Simulation summary

According to PBEsol, phosphorus on the carbon site (PC) in T2-MgAl2C2 (#164) (16.7% P) has a calculated largest energy gap near the Fermi level of 1.572 eV and a calculated E_gap (HOMO-LUMO) of 0.000 eV. At the HSE06@PBE level, BaCd2P2 (#164) shows a calculated largest energy gap near the Fermi level of 1.501 eV and a calculated E_gap (HOMO-LUMO) of 1.501 eV. As measured, BaCd2P2 (P-3m1) has a band gap of 1.46 eV (powder, photoluminescence). According to PBE0@PBE, stishovite (SiO2) has a calculated largest energy gap near the Fermi level of 7.900 eV and a calculated E_gap (HOMO-LUMO) of 7.900 eV. In the lab, SiO2 (P42/mnm) shows an optical gap of 8.75 eV (single crystal, 290 K, optical absorption threshold). At the PBE level, β-Ge3N4 (#176) shows a calculated largest energy gap near the Fermi level of 2.198 eV and a calculated E_gap (HOMO-LUMO) of 2.198 eV. At the RPBE level, Ag substituting for Cd in zinc-blende CdSe (F-43m) (1 in 16) shows a calculated largest energy gap near the Fermi level of 0.748 eV and a calculated E_gap (HOMO-LUMO) of 0.000 eV. Experimentally, undoped CdSe (zincblende, F-43m) has a band gap of 1.7 eV (300 K). According to PW91, Ge9Si5 (Cm) has a calculated largest energy gap near the Fermi level of 0.561 eV and a calculated E_gap (HOMO-LUMO) of 0.561 eV. According to PBE, KBiF6 (Ia-3) has a calculated largest energy gap near the Fermi level of 4.916 eV and a calculated E_gap (HOMO-LUMO) of 3.099 eV. At the HSE06 level, a neutral Ge vacancy (site 1 of 2) in SnGe2N4 (P21/m) (28-atom cell) shows a calculated largest energy gap near the Fermi level of 1.404 eV, a calculated E_gap (HOMO-LUMO) of 1.404 eV, a net spin magnetic moment per cell of 4 Bohr magnetons and a highest spin moment of any atom of 0.681 Bohr magnetons. According to PBEsol, CaZnO2 (#156) has a calculated largest energy gap near the Fermi level of 2.236 eV and a calculated E_gap (HOMO-LUMO) of 2.236 eV. According to PBE+D3(BJ), ordered Ge0.5Si0.5O2 (#14) has a calculated largest energy gap near the Fermi level of 2.851 eV and a calculated E_gap (HOMO-LUMO) of 2.851 eV. At the LDA level, nitrogen on the carbon site (NC) (site 1 of 2) in 4H-SiC (under -1.5% of biaxial strain in the (0001) plane, 6.25% N) shows a calculated largest energy gap near the Fermi level of 1.732 eV and a calculated E_gap (HOMO-LUMO) of 0.000 eV. In experiments on undoped SiC (4H, P63mc), the band gap is 3.26 eV (below 5 K). According to r2SCAN, chlorine on the sulfur site (ClS) (site 4 of 5) in ordered BaSe0.75S1.25 (#1) (1 in 15) has a calculated largest energy gap near the Fermi level of 0.407 eV and a calculated E_gap (HOMO-LUMO) of 0.000 eV. According to r²SCAN+rVV10, Sc3Ga2AlN6 (#8) has a calculated largest energy gap near the Fermi level of 2.580 eV and a calculated E_gap (HOMO-LUMO) of 2.580 eV. At the HSE06@PBE level, a neutral sulfur vacancy defect (VS) (site 5 of 5) in Zn6S5Se (#156) (36-atom cell) shows a calculated largest energy gap near the Fermi level of 2.510 eV and a calculated E_gap (HOMO-LUMO) of 2.510 eV. At the HSE06@PBE level, cotunnite-type SnCl2 (Pnma) shows a calculated largest energy gap near the Fermi level of 3.921 eV and a calculated E_gap (HOMO-LUMO) of 3.921 eV. In the lab, it shows a band gap of 3.9 eV. According to rSCAN, BN (#36) (under +1% of biaxial strain in the (11-20) plane) has a calculated largest energy gap near the Fermi level of 5.698 eV and a calculated E_gap (HOMO-LUMO) of 5.698 eV. Experimentally, unstrained BN (hexagonal, P63/mmc) has a band gap of 6.0 eV. At the PBE+D2 level, Sc5AlN6 (#12) shows a calculated largest energy gap near the Fermi level of 0.213 eV and a calculated E_gap (HOMO-LUMO) of 0.213 eV. According to B3LYP, ordered W0.5Mo0.5S0.5Te1.5 (#164) has a calculated largest energy gap near the Fermi level of 0.850 eV and a calculated E_gap (HOMO-LUMO) of 0.850 eV. At the PBE level, a neutral H interstitial in LaYO3 (P1) (30-atom cell) shows a calculated largest energy gap near the Fermi level of 2.960 eV and a calculated E_gap (HOMO-LUMO) of 0.235 eV. At the optB88-vdW level, ordered MoSSe0.5Te0.5 (#156) shows a calculated largest energy gap near the Fermi level of 0.382 eV and a calculated E_gap (HOMO-LUMO) of 0.382 eV. According to PBEsol, iodine on the sulfur site (IS) (site 4 of 5) in ZnS (#8) (1 in 15) has a calculated largest energy gap near the Fermi level of 1.650 eV and a calculated E_gap (HOMO-LUMO) of 0.000 eV. In experiments on ZnS (sphalerite, F-43m), the band gap is 3.8 eV (p-type). According to PBEsol, SnSe2O6 (#205) has a calculated largest energy gap near the Fermi level of 2.872 eV and a calculated E_gap (HOMO-LUMO) of 2.872 eV. At the HSE06 level, nitrogen on the oxygen site (NO) (next to 1 Al) in AlYO3 (#156) (16.7% N) shows a calculated largest energy gap near the Fermi level of 1.026 eV, a calculated E_gap (HOMO-LUMO) of 0.000 eV, a net spin magnetic moment per cell of 1 Bohr magnetons and a highest spin moment of any atom of 0.726 Bohr magnetons. At the HSE06@PBE level, a 2D form of Hf2SnS3Se3 shows a calculated largest energy gap near the Fermi level of 1.265 eV and a calculated E_gap (HOMO-LUMO) of 1.265 eV.